{"formula": "VRh3Ga2", "sg": "P4/mmm", "xc": "r2SCAN+SOC", "remark": "doubtful: it includes the strain energy of another functional's geometry", "enthalpy of formation [eV atom⁻¹]": -0.6}
{"formula": "TiSi(100) surface", "sg": "Cmmm", "case": "16.2 Å slab", "xc": "HSE06", "remark": "doubtful", "N(E) within ~0.2 eV of E_F [states/eV per atom]": 0.415}
{"formula": "TiMo2Al", "sg": "F-43m", "xc": "r2SCAN+rVV10", "enthalpy of formation [eV atom⁻¹]": -0.2}
{"formula": "Fe2Ir3Zn", "sg": "P4/mmm", "case": "(110) surface, 7.6 Å film", "xc": "PBEsol+DMFT", "largest local d moment surviving at long times in the paramagnet [Bohr magnetons]": 2.372, "largest unscreened (instantaneous) d-shell local moment [Bohr magnetons]": 2.693}
{"formula": "ZrTi4VN6", "sg": "P1", "case": "v_{N}⁰ center (next to 3 Ti, 2 V and 1 Zr), pure-element reservoirs, 36-atom supercell", "xc": "r2SCAN+D3(BJ)-ATM", "remark": "doubtful: it includes the strain energy of another functional's geometry", "ΔE_f [eV]": 2.8}
{"formula": "GeI2", "sg": "R-3m", "xc": "rev-vdW-DF2", "lattice parameter a [Å]": 4.234, "c lattice constant [Å]": 20.79}
{"formula": "Mn2IrRh2PtGa2", "sg": "P-4m2", "xc": "N12", "calculated bandgap energy [eV]": 0.0}
{"formula": "CuZn2Al", "case": "(100) film, about 9 Å thick (on the ordered crystal's own axes), with Au for the outermost Al", "xc": "LDA", "workfunction [eV]": 5.0}
{"formula": "Li12Bi3Sb", "sg": "Imm2", "xc": "PBEsol", "orientationally averaged effective hole mass (harmonic average) [m_0]": 0.285, "formation energy referenced to the P63/mmc phases of Li3Bi and Li3Sb [meV atom⁻¹]": 0.827}
{"formula": "ZrTi2SnSe8", "case": "V_{Ti}⁰ center in a sheet, pure-element reservoirs, 24-atom supercell", "xc": "r²SCAN", "ΔE_f [eV]": 5.1}
{"formula": "Ni7Sn", "sg": "Fm-3m", "xc": "PBEsol+DMFT", "largest local d moment surviving at long times in the paramagnet [Bohr magnetons]": 0.302, "largest unscreened (instantaneous) d-shell local moment [Bohr magnetons]": 1.052}
{"formula": "Ba3MgAg3", "sg": "P-1", "case": "V_{Mg}⁰ center, simulation box of 28 atoms", "xc": "r2SCAN+SOC", "N(E) within ~0.4 eV of E_F [states/eV per atom]": 0.681}
{"formula": "RuCo5Cu2", "sg": "P-6m2", "xc": "PET-OMat-S (machine-learned potential)", "modulus of rigidity (Hill average) [GPa]": 78.47, "VRH Young's modulus [GPa]": 206.5, "elastic constant C11 [GPa]": 313.2, "elastic constant C12 [GPa]": 157.5, "elastic constant C13 [GPa]": 104.8, "elastic constant C33 [GPa]": 322.4}
{"formula": "La6Co2N(010) surface", "sg": "C2/m", "case": "7.7 Å slab", "xc": "HSE06", "remark": "doubtful: it includes the strain energy of another functional's geometry", "surface formation energy [J m⁻²]": 0.5}
{"formula": "FeNi5", "sg": "P4/mmm", "xc": "HSEsol", "calculated bandgap energy [eV]": 0.0}
{"formula": "La4CSe3", "sg": "P2/c", "case": "V_{Se}⁰ center (site 3 of 3), pure-element reservoirs, 32-atom supercell", "xc": "r2SCAN+D3(BJ)-ATM", "remark": "doubtful: it includes the strain energy of another functional's geometry", "ΔE_f [eV]": 5.1}
{"formula": "Fe3PtNi2(100) surface", "sg": "Pmma", "case": "7.3 Å slab", "xc": "r²SCAN", "net magnetization [μ_B/atom]": 1.8}
{"formula": "Hf2Ta5C7", "sg": "R-3m", "xc": "HSE06", "enthalpy of formation [eV atom⁻¹]": -0.9}
{"formula": "RbK5P2", "sg": "P3m1", "xc": "vdW-DF-cx", "calculated bandgap energy [eV]": 0.2}
{"formula": "W2Al5", "sg": "P4/mbm", "xc": "optB86b-vdW", "N(E) within ~0.4 eV of E_F [states/eV per atom]": 0.442}
{"formula": "Cd2ZnSeTe2", "sg": "Cm", "xc": "Stillinger-Weber (force field)", "remark": "without LO-TO splitting", "highest optical phonon frequency at Γ [cm-1]": 293}
{"formula": "NaBa3Ta2O9", "sg": "P-3m1", "case": "V_{Ta}⁰ center, simulation box of 45 atoms", "xc": "PBEsol", "N(E) within ~0.4 eV of E_F [states/eV per atom]": 0.701}
{"formula": "Ir4Co6NiPtAl4", "sg": "Fmmm", "xc": "PBEsol", "N(E) within ~0.4 eV of E_F [states/eV per atom]": 1.169, "spin polarization ratio near the Fermi energy [%]": -28.75, "modulus of rigidity (Hill average) [GPa]": 91.02, "VRH Young's modulus [GPa]": 240.1, "maximum local spin moment [Bohr magnetons]": 1.486, "formation energy referenced to the Pmmm phases of Ir2Co3NiAl2 and Ir2Co3PtAl2 [meV atom⁻¹]": 5.849}
{"formula": "WMo2O6(100) surface", "sg": "P42/mnm", "case": "7.4 Å slab", "xc": "PET-MAD-S 1.6 (machine-learned potential)", "surface formation energy [J m⁻²]": 1.4}
{"formula": "MgS2O7", "sg": "P-1", "xc": "r2SCAN+rVV10", "calculated maximum bandgap in the neighbourhood of the Fermi energy [eV]": 6.633, "calculated E_LUMO − E_HOMO [eV]": 6.633}
{"formula": "Hf2TiGe2", "sg": "P4/mbm", "xc": "SG4", "calculated bandgap energy [eV]": 0.0}
{"formula": "MnI2O6", "sg": "P21", "xc": "r²SCAN", "remark": "not the ground state", "lattice parameter a [Å]": 5.622, "lattice constant b [Å]": 5.036, "c lattice constant [Å]": 9.681, "conventional-cell β [°]": 90.28, "expt.": "a = 11.247, b = 5.045, c = 11.246 Å (single crystal, single-crystal X-ray diffraction, on the paper's own axes)"}
{"formula": "Sr2PtZn(010) surface", "sg": "P21/m", "case": "6.6 Å slab", "xc": "HSE06", "N(E) within ~0.2 eV of E_F [states/eV per atom]": 0.372}
{"formula": "Nb3Cr(110) surface", "sg": "Fm-3m", "case": "6.7 Å slab", "xc": "r²SCAN", "surface formation energy [J m⁻²]": 2.4}
{"formula": "La3In2Ge(10-10) surface", "sg": "P-3m1", "case": "18.6 Å slab", "xc": "AM05", "workfunction [eV]": 2.6}
{"formula": "CuH3NCl", "sg": "I213", "case": "neutral H vacancy, 48-atom cell", "xc": "HSE06", "calculated maximum bandgap in the neighbourhood of the Fermi energy [eV]": 2.232, "calculated E_LUMO − E_HOMO [eV]": 1.418, "net spin magnetisation per cell [Bohr magnetons]": 1, "maximum local spin moment [Bohr magnetons]": 0.555}
{"formula": "BaMgS2O8", "sg": "R-3", "case": "Se_{S} center, site fraction 1/8", "xc": "HSE06", "calculated maximum bandgap in the neighbourhood of the Fermi energy [eV]": 7.048, "calculated E_LUMO − E_HOMO [eV]": 7.048}